DFT results

Task: estimate the r²SCAN+rVV10 result for HfSi₃C₄ in P3m1.
Answer: orientationally averaged effective hole mass (harmonic average) 2.226 m₀

Q: What does r²SCAN+rVV10 give for chromium(II) fluoride in P2₁/c (+1.2% isotropic strain within the (100) plane)?
A: The total magnetic moment per atom is 1.33 μB per atom.

Q: What does DFT (PBE) give for TiZrSr₂O₆ in I4/m (+0.75% isotropic strain within the (001) plane)?
A: The strain-induced change in total energy is 1.087 meV per atom and the mean biaxial stress (tension positive) is 2.033 GPa.

Q: What does PET-MAD-S 1.6 (machine-learned potential) give for palladium diantimonide in Pa-3?
A: The cell volume per atom is 23.3 Å³/atom.
In the lab, it shows a volume of 22.45 Å³/atom (diffraction).

Task: estimate the DFT (PBE) result for a two-dimensional structure of AlPN₂ (strained +0.8% along both in-plane axes).
Answer: ionization potential 5.91 eV

Task: estimate the MACE-MPA-0 (machine-learned potential) result for AlVAs2Br2 in I-4m2.
Answer: cell volume per atom 23.0 Å³/atom

Q: What does PET-MAD-S 1.6 (machine-learned potential) give for GaAlIn₄As₂Sb₄ in Cm (-0.5% isotropic strain within the (010) plane)?
A: The cell volume per atom is 30.4 Å³/atom.

Task: estimate the SevenNet-l3i5 (machine-learned potential) result for Ti₂HfO₆ in C222 (remark: without LO-TO splitting).
Answer: highest optical phonon frequency at Γ 960 cm⁻¹